DFT results

Al4P2AsSb (I-4); DFT-LDA (remark: doubtful); average electron effective mass: 0.26 m0
HfTi2Ru3 (P4/mmm); GGA-PBEsol; B0: 225 GPa
SrMg2As2O8 (R-3); MACE-MPA-0 (machine-learned potential); enthalpy of formation: -2.25 eV/atom
tetragonal BaCdPt2Al (I-4m2); GGA-PBEsol (remark: doubtful: it relaxed to a cell whose proportions differ from the given one's by over 8%); C33: 139.7 GPa; C44: 26.63 GPa; Voigt-Reuss-Hill Poisson ratio ν_VRH: 0.390; polycrystalline P-wave velocity: 3.428 km/s; transverse sound velocity vt of the polycrystalline aggregate: 1.455 km/s; θD^el: 175.2 K
monoclinic Sb2BiPTe2Se4 (Cm); PET-MAD-S 1.6+D3(BJ) (machine-learned potential); enthalpy of formation: -0.19 eV/atom
YSc2AlN4 (Pmmm); TASK; calculated direct band gap: 1.173 eV
6H-carborundum, under biaxial strain of +1% in the (10-10) plane; PBEsol+D3(BJ); energy relative to the unstrained structure: 3.424 meV per atom; average in-plane stress (σxx + σyy)/2 (tensile > 0): 5.441 GPa
trigonal ordered Ga0.75Al0.25P0.5Sb0.5 (P3m1), +2% strain along [11-20], no Poisson relaxation; r2SCAN meta-GGA; lowest zone-centre optic mode frequency (negative when imaginary): 43.39 cm-1
trigonal ordered Hg0.25Mg0.75Se0.75Te0.25 (P3m1), under biaxial strain of -2.4% in the (11-20) plane; B3LYP+SOC; calculated energy gap: 1.30 eV
tetragonal Ti2Ru3Al (P4/mmm); PET-OMat-S (machine-learned potential); volume per atom: 14.3 A^3/atom
K4Na3AgO4 (I-42m); GGA-PBEsol; calculated energy gap: 1.44 eV
tetragonal magnesium sulphide (P4_2/mnm), under biaxial strain of -2% in the (110) plane; GGA-PBEsol; volume per atom: 23.1 A^3/atom; vs experimental value: unstrained MgS (Fm-3m): volume = 17.61 Å³/atom (diffraction)
monoclinic ordered Sn0.125Si0.875 (Cm), under biaxial strain of -0.8% in the (001) plane; GGA-PBEsol; energy relative to the unstrained structure: 1.461 meV per atom; average in-plane stress (σxx + σyy)/2 (tensile > 0): -1.368 GPa
monoclinic Ta2WN3 (Cm); GGA-PBEsol; volume per atom: 10.4 A^3/atom
ZrS2 (P63mc); rVV10; volume per atom: 23.4 A^3/atom
monoclinic Cs2Cd2OSe2 (C2/m); HSE06 hybrid DFT; mean Cs–neighbor distance (2 nearest neighbors): 3.137 Å
Pd3Ni3GeSi2 (P-6); r2SCAN meta-GGA; ρ(300 K): 18.3 μΩ·cm
BiP3 (R3); r2SCAN meta-GGA (remark: without LO-TO splitting); highest phonon wavenumber at q = 0 (without LO–TO splitting): 408 cm-1
monoclinic Cu2CdPbSTe3 (Cm); SevenNet-0 (machine-learned potential); Hill-averaged shear modulus GH: 7.75 GPa; E_Hill: 21.82 GPa; Voigt-Reuss-Hill Poisson ratio ν_VRH: 0.408; polycrystalline P-wave velocity: 2.904 km/s; transverse sound velocity vt of the polycrystalline aggregate: 1.143 km/s; θD^el: 123.9 K
orthorhombic CrFe2Pd2 (Fmmm); rMS-RPBEl (remark: doubtful: the cell and its end members may not have kept one structure); enthalpy of mixing ΔH_mix from the I4/mmm end members Cr3Pd2 and Fe3Pd2: 45.79 meV per atom
BaIrSiO6 (P312), -2% uniaxial strain along [11-20]; HSE06 hybrid DFT (remark: doubtful); calculated energy gap: 0.98 eV
trigonal NaCu3Se2 (P-3m1); DFT-LDA (remark: doubtful: it relaxed to a cell whose proportions differ from the given one's by over 8%); volume per atom: 20.1 A^3/atom
Fe5Al4Si (P4/mmm); PET-OMat-S (machine-learned potential); lowest zone-centre optic mode frequency (negative when imaginary): 105.0 cm-1
orthorhombic ordered GeZr0.5Ti0.5O4 (Cmm2); r2SCAN meta-GGA; volume per atom: 10.5 A^3/atom
Al2SnS (I-42d); EV93; average electron effective mass: 0.38 m0
rhombohedral CdHg2S2Se (R3m); Stillinger-Weber (force field); lowest zone-centre optic mode frequency (negative when imaginary): 47.41 cm-1
trigonal Zr2VS2Se4 (P3m1); rVV10; enthalpy of formation: -1.16 eV/atom
tetragonal Ga6P2As3Sb (P-4m2), under biaxial strain of +2% in the (001) plane; B3PW91; calculated direct band gap: 1.450 eV
La3SnO (Pm-3m); r2SCAN meta-GGA; Voigt-Reuss-Hill Poisson ratio ν_VRH: 0.290; polycrystalline P-wave velocity: 4.186 km/s; transverse sound velocity vt of the polycrystalline aggregate: 2.276 km/s; θD^el: 255.7 K
orthorhombic ordered SrAuAs0.75P0.25 (Imm2), under biaxial strain of -1.5% in the (001) plane; MACE-MPA-0 (machine-learned potential); volume per atom: 25.9 A^3/atom
tetragonal TaMo8 (I4/mmm); GGA-PBEsol; density of states within about 0.2 eV of the Fermi energy: 0.519 states/eV per atom; Hill-averaged shear modulus GH: 129.3 GPa; E_Hill: 335.2 GPa; C11: 491.0 GPa; C12: 165.1 GPa; C13: 164.3 GPa
trigonal Mg2ZnS3 (P-3m1); AM05; calculated energy gap: 1.63 eV